Compound; Space group; Case; Method; Remark; ω_max(Γ) [1/cm]; lab value
orthorhombic MgHg2Zn2S5; Imm2, No. 44; -; PET-OMAD-S (machine-learned potential); without LO-TO splitting; 378; -
NiAsTe; Pmn21; -; SevenNet-l3i5 (machine-learned potential); without LO-TO splitting; 231; -
Mg3Y6Al2In; Immm; +1.5% shear strain between [010] and [001]; DFT (PBEsol); without LO-TO splitting; 253; -
cubic Rb6OTe2; Fm-3m, No. 225; -; r2SCAN meta-GGA; without LO-TO splitting; 294; -
orthorhombic CaIrAg; Imma, No. 74; -; DFT (PBEsol); without LO-TO splitting; 239; -
trigonal TiWNbC3; P3m1, No. 156; -; r2SCAN meta-GGA; without LO-TO splitting; 670; -
trigonal CaMg5P4; P-3m1, No. 164; -; vdW-DF3-opt2; without LO-TO splitting; 343; -
tetragonal Zn2AgInTe4; I-42m, No. 121; -; r2SCAN meta-GGA; without LO-TO splitting; 176; -
hexagonal Nb2ZnC; P63/mmc, No. 194; +2% (10-10) biaxial strain; DFT (PBEsol); without LO-TO splitting; 677; -
tetragonal TaAg2Al3; P4mm, No. 99; -; EAM (force field); "doubtful: it relaxed to a cell whose proportions differ from the given one's by over 8%; without LO-TO splitting"; 258; -
orthorhombic La3Al2; Immm, No. 71; lattice parameters set to La3In2 values; PET-OMat-S (machine-learned potential); without LO-TO splitting; 237; -
hexagonal TiGaB; P-6m2, No. 187; -; DFT-LDA; without LO-TO splitting; 653; -
orthorhombic W3VSe4Te4; Pmm2, No. 25; -; r²SCAN+rVV10; without LO-TO splitting; 316; -
tetragonal Nb2IrPt5; I4/mmm, No. 139; under uniaxial strain of -3% in the [100] direction, other dimensions fixed; HSE06 hybrid DFT; without LO-TO splitting; 202; -
MgCd2ZnO4; P3m1; -; PET-MAD-S 1.6 (machine-learned potential); without LO-TO splitting; 604; -
Sc2AlN3; I4/mmm; +2.25% uniaxial strain along [001]; DFT (PBEsol); without LO-TO splitting; 674; -
orthorhombic Zr2PtAl3; Cmmm, No. 65; -; DFT (PBEsol); without LO-TO splitting; 319; -
trigonal SrP2O6; P-31m, No. 162; -; DFT (PBEsol); without LO-TO splitting; 900; -
tetragonal In2Al3PAs4; I-4m2, No. 119; at 6 gigapascals; r2SCAN meta-GGA; without LO-TO splitting; 441; -
cubic ZrV4W; F-43m, No. 216; at 9 gigapascals; HSE06 hybrid DFT; without LO-TO splitting; 346; -
tetragonal HfAlC2; P4/mmm, No. 123; +1.2% [001] uniaxial strain; r2SCAN meta-GGA; without LO-TO splitting; 637; -
Zr2CuAs4; P-4m2; -0.75% biaxial strain in the (001) plane; DFT (PBEsol); without LO-TO splitting; 248; -
cubic Hf4Au4InGa3; P-43m, No. 215; at 3 gigapascals; DFT (PBEsol); without LO-TO splitting; 203; -
anhydrite (CaSO4); -; +0.8% [100] uniaxial strain; DFT (PBEsol); without LO-TO splitting; 1124; unstrained CaSO4 (Cmcm): highest zone-centre phonon 1160 cm⁻¹ (Raman)
HfSb2; I4/mcm; -; HSEsol; without LO-TO splitting; 213; -
rhombohedral LaRhF6; R-3, No. 148; -; DFT (PBEsol); "doubtful; without LO-TO splitting"; 585; -
orthorhombic Na2GeBr2Cl2; Cmmm, No. 65; -; AM05; without LO-TO splitting; 205; -
cubic NbPt3; Pm-3m, No. 221; +1% (001) biaxial strain; r2SCAN meta-GGA; without LO-TO splitting; 164; -
rhombohedral Ta2CTe2; R-3m, No. 166; lattice parameters set to Ta2CSe2 values; rVV10; without LO-TO splitting; 592; -
orthorhombic In2AlBAs4; Amm2, No. 38; -; r2SCAN meta-GGA; without LO-TO splitting; 521; -
Sr2ScAlO6; Fm-3m; -; DFT (PBEsol); without LO-TO splitting; 723; -
L1₂-ordered Pd3Ag; -; -; HSE06 hybrid DFT; without LO-TO splitting; 208; -